Calculated properties

When β-tellurium(VI) oxide (+0.8% uniaxial strain parallel to [0001]) is calculated with GW (G0W0 from HSE06), the calculated smallest valence-to-conduction band gap at the same k-point is 3.857 eV.

We ran OFR2 on Ru2Ge [P-62m] and found that its average DOS within approximately ±0.2 eV of the Fermi level is 0.838 states/eV per atom.

We ran r2SCAN on Fe2Co3Ge [P-3m1] (-2% uniaxial strain along [0001]) (remark: without LO-TO splitting) and found that its highest phonon wavenumber at q = 0 (without LO–TO splitting) is 294 cm^-1.

When W5Pt [Cmmm] is calculated with PET-OMat-S (machine-learned potential), the bulk modulus B_0 is 284 GPa.

We ran vdW-DF2 on strontium nitride hydride (Sr2NH) [P-3m1] (cell parameters taken from Ba2NH) (remark: without LO-TO splitting) and found that its highest phonon wavenumber at q = 0 (without LO–TO splitting) is 526 cm^-1.

We ran r2SCAN on Ti2MoAl2 [C2/m] and found that its enthalpy of formation is -0.33 eV atom⁻¹.

We ran HSE06 on ScGa2 [Cmcm] and found that its average DOS within approximately ±0.2 eV of the Fermi level is 0.408 states/eV per atom.

When Co2Pt8ZnCd [I4/mmm] is calculated with MACE-MPA-0 (machine-learned potential), the G_H is 75.96 GPa, the Young's modulus (Voigt–Reuss–Hill average) is 203.8 GPa, the maximum phonon frequency at Γ (simulation cell) is 206.9 cm^-1, the energy relative to the composition-weighted average of CoPt4Zn and CoPt4Cd in their P4/mmm forms is 13.73 meV/atom, the Poisson's ratio (Voigt–Reuss–Hill average) is 0.341 and the v_L (polycrystal) is 4.294 km/s.

When Pb2Ge3S2Se3 [R3m] (at 0.5 GPa) is calculated with HSE06, the calculated smallest valence-to-conduction band gap at the same k-point is 0.656 eV.

We ran rSCAN on ordered Sn0.5Ge0.25Si0.25 [Cm] (remark: doubtful) and found that its mean Fermi speed is 8.850 10⁵ m/s.

We ran r2SCAN on CaSiO2S [P4mm] and found that its average electron effective mass is 0.33 m₀.

When Sc4HfCd [P4/mmm] is calculated with PET-OMat-S (machine-learned potential), the enthalpy of formation is -0.05 eV atom⁻¹.

When Cd3Zn2S3Se2 [R3m] is calculated with LDA, the mean atomic volume is 23.3 Å³ per atom.

When ilmenite-type lithium metatantalate [R-3] is calculated with r2SCAN+D3(BJ), the mean atomic volume is 11.0 Å³ per atom. Experiment gives LiTaO3 (R3c) a volume of 10.56 Å³/atom (diffraction).

We ran DD-PBE0+SOC on YWN3 [R3c] (-3% [11-20] uniaxial strain, lateral dimensions fixed) and found that its calculated band gap E_g is 1.97 eV.

We ran r2SCAN on Ga5P2As2Sb [R3m] (cell parameters taken from In5P2As2Sb) and found that its average nearest-neighbour interatomic distance is 2.595 Å and its average distance from the Ga site to its 4 nearest neighbors is 2.651 Å.